DFT results

We ran DFT (PBEsol) on body-centered cubic K and found that its mean density of states in a window of roughly ±0.2 eV centred on EF is 0.735 states/eV per atom, its mean Fermi speed is 8.368 10⁵ m/s, its directionally averaged bare plasma frequency is 4.231 eV and its ρ × λ (directional average) is 21.75 10⁻¹⁶ Ω m². Measurements on it find a plasma energy of 3.9 eV. When hexagonal YSeH (P-6m2, No. 187) (uniaxially strained by +0.8% along [11-20]) is calculated with DFT (PBEsol), the cell volume per atom is 16.1 Å^3/atom. We ran DFT (PBE) on tetragonal Si2N (P42/mnm, No. 136) and found that its mean density of states in a window of roughly ±0.2 eV centred on EF is 0.255 states/eV per atom. We ran DFT (PBEsol) on A15 SnV3 and found that its mean density of states in a window of roughly ±0.2 eV centred on EF is 1.447 states/eV per atom. We ran r2SCAN meta-GGA on C54 TiSi2 (uniaxially strained by +0.75% along [010]) and found that its cell volume per atom is 14.1 Å^3/atom. In the lab, unstrained TiSi2 (Fddd) shows a volume of 14.14 Å³/atom (diffraction). When hexagonal NbTiN2 (P-6m2, No. 187) is calculated with DFT (PBE), the mean density of states in a window of roughly ±0.2 eV centred on EF is 0.602 states/eV per atom and the mean Fermi speed is 2.494 10⁵ m/s. When trigonal ZnSiN2 (P3m1, No. 156) is calculated with DFT-LDA, the formation energy from the elements is -0.83 eV per atom. When tetragonal BAsO4 (I-4, No. 82) (in the unit cell of BPO4) is calculated with PET-OMAD-S (machine-learned potential), the single-crystal elastic constant C44 is 63.39 GPa, the isotropic Poisson ratio (VRH) is 0.245, the polycrystalline P-wave velocity is 5.837 km s⁻¹, the transverse elastic wave velocity in the polycrystal is 3.390 km s⁻¹ and the Debye temperature derived from elastic moduli is 508.1 K. We ran DFT (PBEsol) on rhombohedral MoTiGe (R3m, No. 160) and found that its cell volume per atom is 16.1 Å^3/atom. When trigonal NbTaSi (P3m1, No. 156) is calculated with PW91, the formation energy from the elements is -0.04 eV per atom. When cubic CoZrP (F-43m, No. 216) is calculated with r2SCAN meta-GGA, the computed VBM–CBM gap is 1.45 eV. When trigonal ZrLi2N2 (P-3m1, No. 164) ((0001)-plane biaxial strain: +0.8%) is calculated with DFT (PBEsol), the single-crystal elastic constant C13 is 56.43 GPa, the single-crystal elastic constant C33 is 204.7 GPa, the single-crystal elastic constant C44 is 106.8 GPa, the strain energy is 1.533 meV per atom, the average in-plane stress (σxx + σyy)/2 (tensile > 0) is 3.114 GPa and the isotropic Poisson ratio (VRH) is 0.164.